r2SCAN run on PbLaKSeTe2 (Cmcm) finished: harmonic average of the effective mass of holes over crystal directions = 0.642 m₀
r2SCAN+rVV10 run on Au3Ag3Sn2 (P-6m2) finished: volume per atom = 18.6 Å^3/atom
PET-OMAD-S+D3(BJ) (machine-learned potential) run on BeCd₂SeTe₂ (No. 44) finished: volume per atom = 26.8 Å^3/atom
MS0 run on Mg3BN3 (P4/mmm), +1.2% uniaxial strain along [001] finished: volume per atom = 10.7 Å^3/atom [observed: unstrained Mg3BN3 (P63/mmc): volume = 12.46 Å³/atom (diffraction)]
HISS run on Hf₂ZrGa₃ (No. 65), (001) biaxial strain, ε = +2.25% finished: volume per atom = 18.7 Å^3/atom
HISS run on Ta₂Mn (No. 11) finished: calculated energy band gap = 0.00 eV
evGW0@PBEsol run on K₂YBiS₄ (No. 10), uniaxial strain ∥ [100]: +1.5% finished: calculated energy band gap = 3.23 eV
LDA run on Sr₃PBr₃ (No. 221) finished: ΔHf = -2.22 eV/atom
r2SCAN run on SrCa₂Te₃ (No. 164) finished: lowest zone-centre optic mode frequency (negative when imaginary) = 68.08 cm^-1, isotropic average of the lattice thermal conductivity tensor at 300 K = 5.542 W/(m K), κL (⊥ c, 300 K) = 5.468 W/(m K), phonon thermal conductivity along the c-axis at 300 K = 5.691 W/(m K), mean κ_lat of the monoisotopic crystal at T = 300 K = 5.721 W/(m K)
r2SCAN run on Tl₃IBr₂ (No. 71) finished: lowest zone-centre optic mode frequency (negative when imaginary) = 20.41 cm^-1, average ε∞ = 4.802, static refractive index n(0) averaged over directions = 2.191
LDA run on rutile ruthenium dioxide, shear strain of +3.38% between the [100] and [001] directions finished: calculated energy band gap = 0.00 eV [observed: unstrained RuO2 (P42/mnm): band gap = 0 eV (a metal, no gap)]
rMS-RPBEl run on CdRh2In (Fm-3m) finished: electronic density of states near the Fermi level (within about 0.4 eV) = 0.386 states/eV per atom
r2SCAN run on Ba₂MgF₆ (No. 139) finished: ΔHf = -4.07 eV/atom
HSE06 run on Nb₂Mn (No. 139) finished: elastic stiffness c13 = 140.9 GPa, elastic stiffness c33 = 343.3 GPa, elastic stiffness c44 = 99.52 GPa, VRH Poisson's ratio = 0.296, longitudinal sound speed in the polycrystalline material = 6.389 km s⁻¹, isotropic aggregate VS = 3.442 km s⁻¹
HISS run on ScZr2Ga6 (P6/mmm) finished: electronic density of states near the Fermi level (within about 0.2 eV) = 0.271 states/eV per atom
HSE06 run on LaAlF₆ (No. 225) finished: ΔHf = -4.01 eV/atom